DFT results

- orthorhombic SiS2: r2SCAN+rVV10 highest Γ-point phonon frequency without LO–TO splitting 623 1/cm, strongest Raman mode frequency 433 1/cm, Raman efficiency of the most intense line above 50 cm⁻¹ 658.7 10⁻⁹ per cm and steradian, total Raman efficiency S_tot for shifts above 50 cm⁻¹ without LO lines 1286.2 10⁻⁹ per cm and steradian, integrated intensity of the strongest Raman peak relative to the total above 50 cm⁻¹ (LO modes excluded) 51 % [experiment: highest zone-centre phonon = 630 cm⁻¹ (bulk chain structure of edge-sharing tetrahedra, Raman)]
- alpha-PdCl2: r2SCAN+rVV10 highest Γ-point phonon frequency without LO–TO splitting 334 1/cm, strongest Raman mode frequency 309 1/cm, Raman efficiency of the most intense line above 50 cm⁻¹ 4359.9 10⁻⁹ per cm and steradian, total Raman efficiency S_tot for shifts above 50 cm⁻¹ without LO lines 8011.2 10⁻⁹ per cm and steradian, integrated intensity of the strongest Raman peak relative to the total above 50 cm⁻¹ (LO modes excluded) 54 %